crystal, symmetry, system, functional, remark, result, expt.
Ga₂In₂SSe₃, "P3m1, trigonal", uniaxial strain ε = -2% along [112̄0], SevenNet-0+D3(BJ) (machine-learned potential), -, E_strain 1.906 meV per atom; uniaxial normal stress (compression negative) -1.171 GPa, -
HfTiN2, P-6m2, -, PET-OMat-S (machine-learned potential), -, G_VRH 127.5 GPa; VRH Young's modulus 325.6 GPa; C11 447.0 GPa; C12 146.9 GPa; C13 117.5 GPa; C33 535.9 GPa, -
Fe₂Y, "P6₃/mmc, hexagonal", +0.75% (0001) biaxial strain, PBEsol, -, net magnetic moment μ 0.95 μ_B/atom, unstrained Fe2Y (Fd-3m): net moment 0.967 μB/atom (at 4.2 K)
Hf₃SSe₅, "P3m1, trigonal", -, r2SCAN+rVV10, -, volume per atom 24.7 Å³/atom, -
SiSn, Pm-3m, -, rSCAN, doubtful: it includes the strain energy of another functional's geometry, energy per atom referenced to the Pmma structure 515.6 meV per atom, -
Li₂Si, "R3̄m, rhombohedral", uniaxial strain ε = -2% along [0001], PBEsol, -, mean density of states in a window of roughly ±0.2 eV centred on E_F 0.189 states/eV per atom; E_strain 2.080 meV per atom; uniaxial normal stress (compression negative) -2.117 GPa, -
ordered Zr₀.₅Hf₀.₅N, "P6̄m2, hexagonal", -, PBEsol, doubtful, average band velocity magnitude at E_F 4.800 10⁵ m/s, -
ordered PbS₀.₅Se₀.₅, -, "2D form, +2% in-plane uniaxial strain perpendicular to the shortest lattice vector, other dimensions fixed", r2SCAN, doubtful, VBM depth below vacuum 4.63 eV, -
CuGeSTe, R3m, -, PBE, -, mean density of states in a window of roughly ±0.2 eV centred on E_F 0.405 states/eV per atom; average band velocity magnitude at E_F 6.967 10⁵ m/s, -
elemental selenium (Se), "P3₁21, trigonal", -2.4% (0001) biaxial strain, r2SCAN+D3(BJ), doubtful: it relaxed to a cell whose proportions differ from the given one's by over 8%, E_strain 2.566 meV per atom; average of the two in-plane principal stresses (tension taken as positive) -0.542 GPa, -
ordered Hf₀.₅Zr₀.₅S₂, "P3̄m1, trigonal", -0.8% (0001) biaxial strain, PBE+D3(BJ), -, unit-cell parameter a 3.588 Å; unit cell dimension c 11.50 Å; theoretical density 5.155 g/cm^3; average nearest-neighbor distance ⟨d_NN⟩ 2.542 Å; shortest Hf–neighbor distance in the first coordination shell 2.538 Å; d_max from Hf to its first coordination shell 2.538 Å, -
Zn₇S₅Se₂, "R3m, rhombohedral", -, Stillinger-Weber (force field), -, volume per atom 20.7 Å³/atom, -
VScC₂, "R3̄m, rhombohedral", -0.75% (0001) biaxial strain, PBEsol, -, mean density of states in a window of roughly ±0.2 eV centred on E_F 0.220 states/eV per atom; average band velocity magnitude at E_F 4.131 10⁵ m/s, -
Ti₂ZnCaO₆, "P4/mmm, tetragonal", -, rigid-ion Morse (force field), -, lowest q = 0 optical phonon frequency ν_opt (minus sign if imaginary) -118.1 cm⁻¹, -
GeSi₂N₄, "Pm, monoclinic", +1.5% (001) biaxial strain, PBEsol, -, unit-cell parameter a 7.874 Å; unit cell dimension b 3.011 Å; unit cell dimension c 7.723 Å; theoretical density 3.887 g/cm^3; average nearest-neighbor distance ⟨d_NN⟩ 1.762 Å; shortest Ge–neighbor distance in the first coordination shell 1.809 Å, -
Ni3AgAl4, Cmmm, -, PBEsol, -, volume per atom 12.7 Å³/atom, -